Within LDA, GeGa2Te4 (space group R-3m, no. 166) is found to have a lowest optical phonon at the zone centre (negative if imaginary) of 12.12 cm⁻¹. An ultrathin sheet of InGaSe2 (strained +0.75% along both in-plane axes) was studied in optB86b-vdW, where its theoretical smallest direct gap equals 1.521 eV. Within LDA, β-Co is found to have a mean Fermi velocity of 3.717 10⁵ m/s, a spin polarisation near the Fermi level of -72.29 %, a shear modulus (Hill average) of 127.9 GPa, a Young's modulus (Hill average) of 331.4 GPa, an elastic constant C11 of 372.3 GPa and an elastic constant C12 of 218.9 GPa. Experimentally, it has a Young's modulus of 199.7 GPa (β (fcc), 298 K), a C11 of 225 GPa (298 K) and a C12 of 160 GPa (298 K). Experimentally, Co (P63/mmc) has a shear modulus of 74.82 GPa (polycrystal, 298 K). MgSnO2 (space group P4mm) was studied in PBE+D3(BJ) (remark: doubtful), where its lattice constant c equals 4.576 Å.